Calculated properties

crystal & space group & case & measured & theory & remark & result \\
\hline
Sc8AlInN10 & P2/m & +3% biaxial strain in the (001) plane & - & DFT (LDA) & - & lattice parameter a 5.595 Å; b 3.229 Å; c-axis length 12.62 Å; density 4.721 g/cm3; average nearest-neighbor distance ⟨d_NN⟩ 2.210 Å; shortest center-to-vertex distance in the In coordination polyhedron 2.276 Å \\
InLiCs2I6 & P4/mmm & - & - & MACE-MPA-0 (machine-learned potential) & - & B_0 11 GPa \\
Al2ScYN4 & C2 & - & - & PW91 & - & harmonic average of the effective mass of holes over crystal directions 0.432 m_e; energy relative to the Pmm2 ordering with 46% unlike pairs 13.00 meV per atom \\
K2SnBr6 & P4/mnc & - & - & LAK & - & harmonic average of the effective mass of holes over crystal directions 1.231 m_e \\
SnSi3C4 & P3m1 & - & - & GFN1-xTB (tight binding) & - & volume per atom 11.8 Å³/atom \\
WO3 & Cmcm & - & WO3 (phase not stated): band gap = 2.8 eV (indirect, approximate) & HSE06@PBE & - & calculated bandgap energy 2.95 eV \\
TiSi2O6 & C222 & -2% [100] uniaxial strain & - & DFT (PBEsol) & - & energy relative to the unstrained structure 2.053 meV per atom; applied uniaxial stress (σ > 0 for tension) -2.016 GPa \\
Ge7Si & Cmm2 & (001) in-plane biaxial strain of -1% & - & DFT (PBEsol) & - & energy relative to the unstrained structure 2.439 meV per atom; mean in-plane stress σ_∥ (positive = tensile) -1.741 GPa \\
Nb5P6 & P63/mcm & - & - & DFT (r2SCAN) & - & density 5.772 g/cm3; average nearest-neighbor distance ⟨d_NN⟩ 2.506 Å; lattice parameter a 6.082 Å; c-axis length 11.68 Å; P-site bond length averaged over the 5 nearest neighbours 2.520 Å \\
MoW4CAs4 & P3m1 & - & - & DFT (PBEsol) & - & formation energy from the elements 0.08 eV per atom \\
ZnGdPO & R-3m & - & - & DFT (PBE) & - & magnetic moment per atom 1.75 μB per atom \\
orthorhombic VCrO4 & - & (010) in-plane biaxial strain of +2.4% & unstrained VCrO4 (VCrO4 type, Cmcm): ordered moment = 2.1 μB (for Cr, neutron diffraction) & DFT (PBEsol) & not the ground state & harmonic average of the effective mass of holes over crystal directions 1.823 m_e; highest spin magnetic moment among all atomic sites 2.687 μ_B; energy relative to the unstrained structure 8.169 meV per atom; mean in-plane stress σ_∥ (positive = tensile) 4.949 GPa \\
cubic ZnS & - & (110) in-plane biaxial strain of -0.75% & unstrained ZnS (F-43m): volume = 19.09 Å³/atom (diffraction) & DFT (PBEsol) & - & volume per atom 19.1 Å³/atom \\
HgZn4S5 & I-4m2 & - & - & Stillinger-Weber (force field) & - & Voigt–Reuss–Hill shear modulus 20.71 GPa; VRH Young's modulus 56.88 GPa; stiffness matrix element C11 104.0 GPa; stiffness matrix element C12 55.29 GPa; stiffness matrix element C13 62.92 GPa; stiffness matrix element C33 102.2 GPa \\
Ge2SnSiO8 & Immm & (010) in-plane biaxial strain of -1.6% & - & PBE0@PBE & - & calculated bandgap energy 4.92 eV \\
TiZrPbSrO6 & F-43m & - & - & SCAN & - & calculated bandgap energy 2.86 eV \\